Simulation summary

Task: estimate the r2SCAN result for a tin-for-indium substitution (Sn_In) (site 1 of 2) in monoclinic Sc₄In₃N₇ [C2/m, no. 12] (1-in-6 replacement).
Answer: calculated widest gap near the Fermi level 1.748 eV and calculated gap between filled and empty levels 0.000 eV

Q: What does PBE+D2 give for the (112̄0) surface of AlN (9.3 Å thick film) (remark: doubtful: it includes the strain energy of another functional's geometry)?
A: The surface energy is 2.68 J/m².

Task: estimate the PBEsol result for monoclinic ordered Hf₀.₅Ti₀.₅GeSi [C2, no. 5].
Answer: lattice constant a 4.994 Å, lattice constant b 8.526 Å, lattice constant c 5.058 Å, density 7.582 g/cm³, mean distance to the nearest neighbour 2.617 Å and β of the conventional cell 119.5 °

Task: estimate the PBEsol result for the (010) surface of monoclinic ordered Hf₀.₅Ti₀.₅Si [P2₁/m, no. 11] (3.7 Å thick film).
Answer: work function 4.22 eV

Q: What does PBE+D3(BJ) give for Bi7SbTe12 [R3m]?
A: The energy of formation is -0.22 eV per atom.

Q: What does PBE0@PBE give for an ultrathin sheet of rhombohedral SnZnTe₂ [R3m, no. 160] (2-layer-thick film) (remark: doubtful)?
A: The electron affinity is 3.31 eV.

Q: What does rev-vdW-DF2 give for monoclinic ordered Sn₀.₅Ge₀.₅Sb₂TeS₃ [Cm, no. 8]?
A: The energy of mixing from SnGeSb4Te8 and SnGeSb4S8 in the Cm structure is -5.898 meV/atom.

Q: What does r2SCAN give for the (100) surface of Ga4AlSb5 [Imm2] (8.8 Å film)?
A: The surface energy is 0.59 J/m².

Q: What does MACE-MPA-0 (machine-learned potential) give for LaYTa2O8 [C2]?
A: The shear modulus (Hill average) is 61.23 GPa, the Young's modulus (Hill average) is 160.1 GPa, the highest zone-centre vibration of the computed cell is 773.9 cm⁻¹, the Poisson's ratio (Hill average) is 0.307, the longitudinal speed of sound in a polycrystal is 5.434 km/s and the transverse speed of sound in a polycrystal is 2.869 km/s.

Q: What does WC give for AlB2-type YB₂?
A: The density of states within about 0.4 eV of the Fermi level is 0.340 states/eV per atom.

Task: estimate the PBE result for the (100) surface of TiVO4 [Cmmm] (9.7 Å film) (remark: doubtful: it includes the strain energy of another functional's geometry).
Answer: surface energy 0.61 J/m²

Q: What does LDA give for Al?
A: The density of states within about 0.4 eV of the Fermi level is 0.410 states/eV per atom, the Drude plasma energy (mean over directions) is 12.60 eV and the resistivity times mean free path, ρλ (mean over directions) is 4.919 10⁻¹⁶ Ω m².
In experiments on it, the plasma energy is 15.3 eV (Drude fit to optical data) and the product of resistivity and mean free path is 7.6 10⁻¹⁶ Ω m² (single crystal, by Fuchs' model, residual resistivity against thickness).

Q: What does PBE+D3(BJ) give for a sheet of Cu2STe [P4mm] (1 layer)?
A: The density of states within about 0.2 eV of the Fermi level is 0.515 states/eV per atom.

Task: estimate the PBEsol result for BaCu2S2 [I4/mmm].
Answer: lattice constant a 3.858 Å, lattice constant c 12.44 Å, density 5.890 g/cm³, mean distance to the nearest neighbour 2.545 Å and shortest distance between two atoms 2.373 Å
In the lab, it shows a = 3.91 Å.

Task: estimate the PBEsol result for the (001) surface of pyrite CuS₂ (5.7 Å thick film).
Answer: surface energy 0.34 J/m²

Task: estimate the MACE-MPA-0 (machine-learned potential) result for InGaSc2O6 [R3].
Answer: bulk modulus 162 GPa

Q: What does rev-vdW-DF2 give for a neutral native cesium interstitial (Csᵢ) in cubic CsOs₂O₆ [Fd3̄m, no. 227] (36 atoms per supercell) (remark: doubtful: the average over energy may be far from the value at the Fermi level itself, and can even change the other way)?
A: The density of states within about 0.4 eV of the Fermi level is 0.536 states/eV per atom.

Task: estimate the MACE-MPA-0 (machine-learned potential) result for the (100) surface of rutile HfO₂ (12.0 Å thick film).
Answer: surface energy 1.12 J/m²

Task: estimate the r2SCAN result for monoclinic ordered Sn₀.₁Si₀.₉ [Cm, no. 8].
Answer: calculated gap between filled and empty levels 0.081 eV

Task: estimate the PBE result for the (110) surface of zinc-blende InP [F-43m] (10.5 Å film).
Answer: electron affinity 4.13 eV
Experiment gives the (110) surface of InP (F-43m) an electron affinity of 4.38 eV (single crystal, (110) face, photoelectric threshold minus gap).

Q: What does CHGNet 0.3.0+D3(BJ) (machine-learned potential) give for the (11-20) surface of Zn2SSe [R3m] (7.9 Å film)?
A: The surface energy is 0.55 J/m².

Q: What does PBE give for the (112̄0) surface of WC-type NbN [P6̄m2, no. 187] (7.3 Å thick film)?
A: The density of states within about 0.2 eV of the Fermi level is 0.559 states/eV per atom.

Q: What does PBE give for a phosphorus-for-carbon substitution (P_C) in cubic Hf₄CN₃ [Pm3̄m, no. 221] (12.5% P doping)?
A: The density of states within about 0.4 eV of the Fermi level is 0.341 states/eV per atom.

Task: estimate the r2SCAN result for a neutral selenium-site vacancy (V_Se) in tetragonal ThGeSe [I4/mmm, no. 139] (30 atoms per supercell) (remark: doubtful).
Answer: density of states within about 0.4 eV of the Fermi level 0.260 states/eV per atom